{"compound": "AgCs2Cl4", "space_group": "#11", "method": "HSE06 hybrid DFT", "theoretical VBM–CBM gap [eV]": 1.5}
{"compound": "LaAl2Ge2", "space_group": "P-3m1", "method": "DFT (PBEsol)", "cell volume per atom [Å^3/atom]": 22, "experiment": "volume = 22.43 Å³/atom (diffraction)"}
{"compound": "AlKSiO4", "space_group": "#146", "method": "r2SCAN meta-GGA", "D_calc [g/cm^3]": 2.45, "cohesive energy [eV atom⁻¹]": 5.93, "experiment": "AlKSiO4 (kaliophyllite): density = 2.61 g/cm³"}
{"compound": "ReCsF6", "space_group": "#2", "method": "r2SCAN meta-GGA", "maximum local magnetic moment [Bohr magnetons]": 0.91, "μ_0M [T]": 0.16, "energetic preference for ferromagnetism over the lowest-lying alternative ordering [meV per magnetic atom]": 1}